DFT results

Formula & Symmetry & Method & Result & expt. \\
\hline
K3Cu4Co2S6 & C2/m & DFT-r2SCAN & formation energy -0.74 eV per atom & - \\
Al17Mo4S32 & R3m & DFT-r2SCAN & density 3.21 g/cm³; energy above competing phases 9 meV/atom; cohesive energy 4.53 eV/atom & - \\
K2InBi & I41cd & DFT-r2SCAN & volume 39.7 Å³ per atom & - \\
MgScSi & Pnma & DFT-PBE & magnetic moment 0.00 μB per atom & - \\
ZrTiN2Cl2 & Pmm2 & DFT-HSE06 & calculated band gap 2.05 eV & - \\
CoGa$_2$Mn$_5$ & P$\bar{4}$m2 & DFT-r2SCAN & magnetic moment 0.20 μB per atom & - \\
2H-zinc sulfide & - & derived from the RPA on formation and cohesion (on PBEsol's orbitals) & formation energy per S atom by the RPA -1.98 eV & - \\
Ba$_3$Fe$_3$O$_7$ & C2/c & DFT-r2SCAN & volume 15.1 Å³ per atom & - \\
BaHf$_2$O$_6$Ra & P4/mmm & DFT-HSE06 & calculated least direct gap 5.30 eV; density 9.19 g/cm³; energy above competing phases 0 meV/atom & - \\
As$_4$BeFe$_2$Na$_4$ & I$\bar{4}$2m & r²SCAN+rVV10 & volume 19.8 Å³ per atom & - \\
MnF2 & Pa-3 & a study of an altermagnet's splitting in HSE06 (with r²SCAN+U's k-mesh correction) & mean altermagnetic splitting in HSE06 0.011 eV & - \\
BeMnF4 & Cmm2 & r²SCAN+U+rVV10 & density 3.65 g/cm³; energy above competing phases 74 meV/atom & - \\
ThOsBr & P-3m1 & PBEsol, harmonic & lowest optical phonon at Γ (negative if imaginary) by PBEsol 48 cm⁻¹; highest phonon at Γ without the LO shift by PBEsol 172 cm⁻¹; lowest phonon among the waves that double the cell (negative if imaginary) by PBEsol 5 cm⁻¹; most imaginary phonon (negative, or 0 if there is none) by PBEsol 0 cm⁻¹; top of the phonon spectrum by PBEsol 176 cm⁻¹; mean phonon frequency by PBEsol 90 cm⁻¹ & - \\
AsNaSr & P6$_3$/mmc & HSEsol & calculated band gap 1.18 eV & - \\
thallium(I) sulfide (Tl$_2$S) & Fd$\bar{3}$m & r²SCAN+rVV10 & magnetic moment 0.00 μB per atom & - \\
potassium hexafluorophosphate (KPF$_6$) & R$\bar{3}$m & r²SCAN0 & calculated least direct gap 11.53 eV; density 2.95 g/cm³; energy above competing phases -206 meV/atom & KPF6 (phase not stated): density = 2.55 g/cm³ (298 K) \\
Cl$_3$Lu$_2$N & P2$_1$/m & DFT-HSE06 & formation energy -2.19 eV per atom & - \\
KTiSi2O6 & C2/c & r²SCAN+U & largest atomic moment 0.72 μB; magnetisation 0.00 T; lead of parallel spins over the best other order -2 meV per magnetic atom & - \\
LiCu3Se3 & Pmmn & r²SCAN+rVV10 & formation energy -0.41 eV per atom & - \\
MgVSiO4 & Cmcm & r²SCAN+U & density 3.69 g/cm³; energy above competing phases 75 meV/atom & - \\
NiNbSe3 & P21/m & r²SCAN+rVV10 & magnetic moment 0.00 μB per atom & - \\
manganese(III) oxide (Mn$_2$O$_3$) & C2/c & r²SCAN+U & spin polarisation of a current along its best direction 0.0 %; largest altermagnetic splitting 0.00 eV; mean altermagnetic splitting 0.000 eV; lead of the best altermagnetic order over the best other -302.7 meV per magnetic atom & - \\
AlPt$_2$Sc$_2$ & P4/mbm & DFT-r2SCAN & density 9.23 g/cm³; energy above competing phases 148 meV/atom; cohesive energy 5.72 eV/atom; states at Fermi level 0.79 per eV per atom & - \\
Li$_2$S$_4$SiZn & I$\bar{4}$ & r²SCAN, of the electrons alone & refractive index 2.089; birefringence 0.055 & - \\
IrLaO$_3$ & Pnma & DFT-HSE06 & calculated band gap 2.30 eV & - \\
tetragonal Mn2Sb & P4/nmm & DFT-PBE & formation energy 0.07 eV per atom & formation enthalpy = -27 kJ/mol (give or take 0.015, at 298 K, by direct synthesis calorimetry) \\
NiSeS & P2/m & DFT-r2SCAN & formation energy -0.33 eV per atom & - \\
MgZn3Te4 & P-43m & DD-r²SCANH with spin-orbit coupling & calculated band gap 2.43 eV & MgZn3Te4 (alloy, F-43m): band gap = 2.4 eV (UV-vis-NIR transmittance) \\
Ba3Cd4Zn6Al2 & I4/mmm & DFT-r2SCAN & volume 23.9 Å³ per atom & - \\
NaUN2 & R-3m & DFT-r2SCAN & largest atomic moment 0.94 μB; magnetisation 0.00 T; lead of parallel spins over the best other order -10 meV per magnetic atom & - \\
trigonal As1 Eu2 H2 & P$\bar{3}$m1, no. 164 & DFT-r2SCAN & volume 20.4 Å³ per atom & - \\
BiLuO$_3$ & Pnma & DFT-HSE06 & calculated least direct gap 3.96 eV & - \\